Simulation summary

orthorhombic CsTmZnTe$_3$ (#63) by HSE06+D3 => cell volume per atom 33.1 A^3/atom [measured: volume 34.86 Å³/atom (153 K, diffraction)]
alpha-dysprosium by optB86b-vdW => cell volume per atom 30.5 A^3/atom [measured: volume 31.52 Å³/atom (diffraction)]